Computed values

Task: estimate the r2SCAN result for Zr3O (R-3c) (on the lattice of Zr3N) (remark: doubtful).
Answer: room-temperature resistivity 59.3 μΩ·cm

Task: estimate the PBEsol result for TiNbWAl (P4mm).
Answer: room-temperature resistivity 41.7 μΩ·cm

Q: What does PBEsol give for Ti2Zr2N3 (C2/m)?
A: The room-temperature resistivity is 21.9 μΩ·cm.

Q: What does r2SCAN give for IrPdGeSi (Pmn2_1, orthorhombic)?
A: The room-temperature resistivity is 35.6 μΩ·cm.

Task: estimate the r2SCAN result for BaCaAuAg (Amm2, orthorhombic).
Answer: room-temperature resistivity 26.9 μΩ·cm

Q: What does PBEsol give for Ti4GeC2P (P-6m2, hexagonal)?
A: The room-temperature resistivity is 17.6 μΩ·cm.

Q: What does r2SCAN give for CaRhAl4Si2 (P4/mmm)?
A: The room-temperature resistivity is 26.5 μΩ·cm.

Q: What does PBEsol give for Pt7Cu (Fm-3m, cubic)?
A: The room-temperature resistivity is 8.3 μΩ·cm.

Q: What does PBEsol give for Sr2CuAg (P4/mmm, tetragonal)?
A: The room-temperature resistivity is 16.5 μΩ·cm.

Task: estimate the r2SCAN result for MgRh2CuB (P4/mmm, tetragonal) (constrained to the MgRh2PtB lattice).
Answer: room-temperature resistivity 48.2 μΩ·cm

Task: estimate the PBEsol result for ZrMo3Ga2C2 (P3m1, trigonal).
Answer: room-temperature resistivity 39.6 μΩ·cm

Q: What does r2SCAN give for ScZrSnN (P63mc)?
A: The room-temperature resistivity is 22.6 μΩ·cm.

Q: What does PBEsol give for TiPt5P (P4/mmm, tetragonal)?
A: The room-temperature resistivity is 61.1 μΩ·cm.

Task: estimate the PBEsol result for HfIr5Al4 (P4/mmm, tetragonal).
Answer: room-temperature resistivity 5.8 μΩ·cm

Task: estimate the r2SCAN result for ZrPdGa (P-6m2, hexagonal) (constrained to the NbPdGa lattice).
Answer: room-temperature resistivity 25.4 μΩ·cm

Q: What does r2SCAN give for BaCu2P2 (I4/mmm, tetragonal)?
A: The room-temperature resistivity is 25.8 μΩ·cm.

Q: What does r2SCAN give for AgZrZnSn (Pmmm, orthorhombic)?
A: The room-temperature resistivity is 15.8 μΩ·cm.

Task: estimate the r2SCAN result for Nb4GaC2P (P-6m2, hexagonal).
Answer: room-temperature resistivity 25.0 μΩ·cm

Task: estimate the PBEsol result for titanium disilicide (Cmcm, orthorhombic) (constrained to the ZrSi2 lattice).
Answer: room-temperature resistivity 29.0 μΩ·cm
When unstrained TiSi2 (C49, Cmcm) is measured, the resistivity is 123 μΩ cm.

Q: What does PBEsol give for gold (-1.5% strain applied along the [001] axis) (remark: doubtful: the k-mesh, or the interpolation on it, may be too coarse)?
A: The room-temperature resistivity is 2.4 μΩ·cm.
Measurements on unstrained Au (Fm-3m) find a resistivity of 2.21 μΩ cm (at 293 K).

Q: What does r2SCAN give for V2AgCu (P4mm, tetragonal)?
A: The room-temperature resistivity is 62.2 μΩ·cm.

Q: What does PBEsol give for WTi4C5 (I4/m)?
A: The room-temperature resistivity is 21.1 μΩ·cm.

Task: estimate the PBEsol result for TaRu2Ti (Fm-3m).
Answer: room-temperature resistivity 34.9 μΩ·cm

Q: What does r2SCAN give for WNbGeSi3 (P4/mmm, tetragonal)?
A: The room-temperature resistivity is 17.6 μΩ·cm.

Task: estimate the PBEsol result for LaYPd4Al2 (P-6m2, hexagonal).
Answer: room-temperature resistivity 17.0 μΩ·cm

Q: What does r2SCAN give for LaAgCuZn3 (P-6m2, hexagonal)?
A: The room-temperature resistivity is 21.9 μΩ·cm.

Q: What does PBEsol give for Mo2RuNi (P4/mmm, tetragonal)?
A: The room-temperature resistivity is 12.9 μΩ·cm.

Q: What does r2SCAN give for HfIrRhNi (Pmmm, orthorhombic)?
A: The room-temperature resistivity is 14.5 μΩ·cm.

Q: What does r2SCAN give for ScHfIr2 (Cmmm, orthorhombic)?
A: The room-temperature resistivity is 14.4 μΩ·cm.

Task: estimate the r2SCAN result for Pt2GeSi (Pmn2_1, orthorhombic) (constrained to the Ni2GeSi lattice).
Answer: room-temperature resistivity 12.7 μΩ·cm

Q: What does r2SCAN give for LaNi3Rh2 (Cmmm)?
A: The room-temperature resistivity is 25.9 μΩ·cm.

Task: estimate the PBEsol result for Hf4ZnN2S (P-6m2, hexagonal).
Answer: room-temperature resistivity 41.8 μΩ·cm